ordered La3GeSe0.5S1.5 (C2); LDA (remark: doubtful: it includes the strain energy of another functional's geometry); E_mix (ref. La3GeSe2 and La3GeS2, both Immm): 2.769 meV atom⁻¹
Cs2FNbO3 (I4mm); r²SCAN; volume per atom: 18.5 Å³ per atom
CuMg3Pt2 (Cmmm); mBEEF; volume per atom: 15.1 Å³ per atom
PdRuSc2 (P4/mmm); r²SCAN; volume per atom: 17.0 Å³ per atom
SrO4Br2 (Ccce); MACE-MPA-0+D3(BJ) (machine-learned potential); ΔH_f: -1.13 eV per atom
NbRu5 (P-62m); AM05; DOS within ~0.2 eV of E_F: 0.990 states/eV per atom
CsCuF5 (Immm); HISS; DOS within ~0.2 eV of E_F: 0.065 states/eV per atom
ordered Cs1.5K0.5LiP (Pm); r²SCAN+D4; volume per atom: 33.4 Å³ per atom
CdSn4S5 (I4); r²SCAN (remark: doubtful: this method may have relaxed the cell to another structure than the given one); hole effective mass (harmonic mean over directions): 0.655 m_e; C11: 68.86 GPa; C12: 13.69 GPa; C13: 3.82 GPa; C33: 66.82 GPa
ScRhPdCd (F-43m); HISS; minimum optical phonon frequency ω_min at the Γ point (imaginary modes negative): 139.4 cm-1
ZnInGaSe3Te (P1); PBEsol (remark: without LO-TO splitting); maximum zone-center phonon frequency (no LO-TO splitting): 237 cm-1
ordered Mg0.75Zn0.25O (C2/m); HSEsol; calculated band gap E_g: 5.04 eV
H4KRb2Tl (Cmmm), using the CsRb2KH4 cell parameters; BEEF-vdW; minimum optical phonon frequency ω_min at the Γ point (imaginary modes negative): -169.1 cm-1
BMg3N3 (P4/mmm), +1.2% uniaxial deformation along [110]; PBEsol; volume per atom: 10.7 Å³ per atom; vs experimental value: unstrained BMg3N3 (P63/mmc): volume 12.46 Å³/atom (diffraction)
Li2O6TeTi (Fm-3m); LDA; calculated lowest direct bandgap: 2.015 eV; vs experimental value: Li2O6TeTi (Pnn2): band gap 3.67 eV
B2C2La (P4/mbm); PBEsol; ρ_ab (phonon-limited, 300 K): 11.60 μΩ-cm; phonon contribution to the c-axis resistivity at 300 K: 22.63 μΩ-cm; λ_ep: 0.328; electron mean free path at 300 K: 12.82 nm